First-principles data

With PBE0@PBE, we obtain for hexagonal ordered Mo0.5W0.5S2 (space group P-6m2) (+2% biaxial strain in (0001), no Poisson relaxation) a calculated band gap of 1.84 eV. Experimentally, unstrained Mo0.5W0.5S2 (alloy, P63/mmc) has a band gap of 1.4 eV (photoluminescence at ambient conditions). With r²SCAN+rVV10, we obtain for trigonal TiSSe (space group P3m1) a density of states within about 0.2 eV of the Fermi level of 0.213 states/eV per atom. With DFT (LDA), we obtain for MnFePd3Ni3 (space group P4mm) (-1.5% biaxial strain in the (001) plane) a density of states within about 0.2 eV of the Fermi level of 0.740 states/eV per atom, a spin polarisation near the Fermi level of -30.41 % and a largest spin moment on one atom of 3.468 μB. Calculations on trigonal MgZn5O6 (space group P31m) ((10-10)-plane biaxial strain: +1%) with DFT (PBEsol) yield an energy relative to the unstrained cell of 1.245 meV/atom and a mean in-plane stress, positive in tension of 1.847 GPa.